Computed values

compound, space group, case, functional, remark, result, experiment
cubic InB3N4, P-43m, -, PBEsol+D3, doubtful, hole effective mass m_h* harmonically averaged over directions 1.013 mₑ, -
trigonal TiSiC2, P3m1, -, DFT-PBE, -, hole effective mass m_h* harmonically averaged over directions 0.376 mₑ, -
zinc-blende AlAs, F-43m, +1.6% biaxial strain in the (111) plane, DFT-PBE, -, hole effective mass m_h* harmonically averaged over directions 0.228 mₑ, -
trigonal GaBNP, P3m1, +1.2% biaxial strain in the (0001) plane, DFT-PBEsol, -, hole effective mass m_h* harmonically averaged over directions 0.389 mₑ; VRH shear modulus G 115.8 GPa; VRH Young's modulus 277.5 GPa; stiffness matrix element C11 326.8 GPa; stiffness matrix element C12 64.95 GPa, -
Cu2O, Pn-3m, -0.5% biaxial strain in the (001) plane, PBE+D3, -, hole effective mass m_h* harmonically averaged over directions 0.328 mₑ, "unstrained Cu2O (cuprite, Pn-3m): hole mass 0.58 m_e"
zinc blende GaP, F-43m, -0.8% biaxial strain in the (001) plane, DFT-PBE, -, hole effective mass m_h* harmonically averaged over directions 0.200 mₑ; strain-induced change in total energy 1.128 meV/atom; half-trace of the in-plane stress tensor (compression negative) -1.094 GPa, "unstrained GaP (cubic, F-43m): hole mass 0.6 m_e"
wurtzite ZnSe, -, -, MS2, -, hole effective mass m_h* harmonically averaged over directions 0.315 mₑ, "ZnSe (zincblende, F-43m): hole mass 0.6 m_e (300 K)"
antifluorite Li2S, Fm-3m, -1.2% biaxial strain in the (111) plane, DFT-PBE, -, hole effective mass m_h* harmonically averaged over directions 0.719 mₑ, -
tetragonal In2BP3, I-4m2, -, SCAN, -, hole effective mass m_h* harmonically averaged over directions 0.198 mₑ, -
trigonal BeCdSSe, P3m1, "-2.25% biaxial strain in the (0001) plane, other dimensions held", GLLB-SC, -, hole effective mass m_h* harmonically averaged over directions 0.447 mₑ, -
Sc2GaAlN4, R3m, -, PW91, -, hole effective mass m_h* harmonically averaged over directions 0.671 mₑ, -
rhombohedral ScGaN2, R-3m, on the lattice of ScInN2, PW91, -, hole effective mass m_h* harmonically averaged over directions 0.595 mₑ, -